First-principles data

## La₄Au₂Zn₅Ag (space group Fmm2, #42)
MACE-MPA-0 (machine-learned potential) results
volume: 24 Å³/atom

## Al₅P₄As (space group Imm2, #44), at 4 GPa
PBEsol results
volume: 20 Å³/atom

## W₄AlB (space group I422, #97)
SCAN+rVV10 results
volume: 13 Å³/atom

## LuC₃O₆H₃ (space group R3m, #160)
MACE-MPA-0 (machine-learned potential) results
volume: 9 Å³/atom

## Sb₃Ga₂PAs₄ (space group Imm2, #44)
r2SCAN results
volume: 27 Å³/atom

## Ni₈SnGe (space group C2/m, #12)
r2SCAN results
volume: 13 Å³/atom

## LaFBr₂ (space group P6₃/mmc, #194), -1.5% uniaxial strain along [11-20]
PBEsol+D3(BJ) results
remark: doubtful: it relaxed to a cell whose proportions differ from the given one's by over 8%
volume: 24 Å³/atom

## YNbSi (space group P4/nmm, #129)
HSE06 results
volume: 21 Å³/atom

## gallium (Ga) (space group Cmcm, #63), at 3 GPa
HSE06 results
remark: doubtful: it relaxed to a cell whose proportions differ from the given one's by over 8%
volume: 18 Å³/atom
experiment: Ga (Cmcm) at ambient pressure: volume = 18.68 Å³/atom (257 K, diffraction)

## In₃P₂As (space group C222, #21)
PBEsol results
volume: 26 Å³/atom

## WZrTe4 (space group R3m)
rVV10 results
volume: 29 Å³/atom

## Hf₂N₂Se (space group P6₃/mmc, #194)
LDA results
volume: 14 Å³/atom

## MoIr3 (space group P63/mmc)
LDA results
volume: 14 Å³/atom
experiment: volume = 14.29 Å³/atom (diffraction)

## BaScO3 (space group Pm-3m)
r2SCAN results
volume: 15 Å³/atom

## Pt₃Au (space group P4/mmm, #123)
PBEsol results
volume: 16 Å³/atom

## Li₂SnGeSe₃S (space group Cm, #8), -1.6% biaxial strain in the (100) plane
r2SCAN results
volume: 24 Å³/atom

## Sn₃Ge₅ (space group P4̄3m, #215)
HSE06 results
volume: 27 Å³/atom

## WPdSi₂ (space group P4/mmm, #123)
PET-OMAD-S (machine-learned potential) results
volume: 14 Å³/atom

## TiAsTe (space group C2/m, #12)
PET-MAD-S 1.6 (machine-learned potential) results
volume: 21 Å³/atom
experiment: TiAsTe (Immm): volume = 20.00 Å³/atom (153 K, diffraction)

## PtSn3S8 (space group R-3m)
GAM results
volume: 24 Å³/atom

## rutile tin dioxide (space group P4₂/mnm, #136), -4.5% uniaxial strain along [110]
PBEsol results
volume: 12 Å³/atom
experiment: unstrained SnO2 (P42/mnm): volume = 11.92 Å³/atom (diffraction)

## Cd₄SSe₃ (space group Pm, #6), -0.8% biaxial strain in the (001) plane
Stillinger-Weber (force field) results
volume: 27 Å³/atom

## Cs₂SrMg₂S₄ (space group C2/m, #12)
PBEsol results
volume: 29 Å³/atom

## TaNbCr₄C₄N₂ (space group Imm2, #44)
r2SCAN results
volume: 9 Å³/atom

## LaInTe₂ (space group R3m, #160), -2% uniaxial strain along [11-20]
PBEsol results
volume: 36 Å³/atom

## Rb₃KI₄ (space group Cmmm, #65), -1% biaxial strain in the (001) plane
r2SCAN results
volume: 49 Å³/atom

## SrMgAu₂Ga₂ (space group P3̄m1, #164)
r2SCAN+SOC results
volume: 21 Å³/atom

## potassium nitrite (KNO₂) (space group C2, #5)
GAM results
volume: 19 Å³/atom
experiment: KNO2 (Cm): volume = 18.41 Å³/atom (diffraction)

## NbTiS₃Te (space group P3m1, #156)
rVV10 results
volume: 22 Å³/atom

## B2 PdCu (space group Pm-3m)
LDA results
volume: 13 Å³/atom
experiment: volume = 13.34 Å³/atom (diffraction)

## InGa₂Al₃Sb₆ (space group P3m1, #156), +2% biaxial strain in the (11-20) plane
r2SCAN+SOC results
volume: 31 Å³/atom

## SnSi₇ (space group Pmm2, #25)
LDA results
volume: 21 Å³/atom